First-principles data

* β-beryllia: r2SCAN0 calculated bandgap energy 10.56 eV; vs experimental value: BeO (wurtzite, P63mc): band gap 10.6 eV
* Ni2Mo3O8 (P6_3mc): r2SCAN+U net magnetic moment μ 0.00 μ_B/atom
* CaGdAgS3 (C2/c): r2SCAN+rVV10 largest site-resolved magnetic moment 6.95 Bohr magnetons, μ0M 0.00 T, energy of the lowest non-ferromagnetic order relative to the ferromagnetic state -2 meV per magnetic atom
* BaPbCu2O4 (I4mm): DFT-HSE06 calculated min. direct gap 1.89 eV, crystallographic density Dx 7.26 g cm⁻³
* CePtBi (P63mc): DFT-r2SCAN largest site-resolved magnetic moment 1.00 Bohr magnetons, absolute DOS spin polarization at EF 0.0 %
* vacancy-ordered double perovskite rubidium hexabromoplatinate: DFT-PBE crystallographic density Dx 4.51 g cm⁻³, energy above the convex hull of competing phases -100 meV atom⁻¹, cohesion energy 2.74 eV/atom
* LuCoNi2B2 (P6/mmm): DFT-r2SCAN ΔEf -0.50 eV/atom
* SrRu2GeSi (Fdd2): DFT-r2SCAN ΔEf -0.65 eV/atom
* RbSi2As2 (C2/m): DFT-r2SCAN net magnetic moment μ 0.00 μ_B/atom
* KVSb (P4/nmm): DFT-r2SCAN (remark: the magnetic order is undecided) net magnetic moment μ 1.00 μ_B/atom
* ScMnSi (P-62m): DFT-r2SCAN ΔEf -0.67 eV/atom
* Mn4FeSb5 (P6_3/mmc): DFT-r2SCAN calculated bandgap energy 0.00 eV
* CoMnF4 (Cm): r2SCAN+U crystallographic density Dx 4.55 g cm⁻³, energy above the convex hull of competing phases 30 meV atom⁻¹
* barium hexafluoropalladate (BaPdF6) (R-3m): r2SCAN+rVV10 ΔEf -2.65 eV/atom
* IrSi3P3 (Cmc2_1): DFT-r2SCAN net magnetic moment μ 0.00 μ_B/atom
* TaMn4As4F (I-4): a test of r2SCAN+rVV10's magnetic order (no splitting calculated) HSE06 mean altermagnetic band splitting 0.000 eV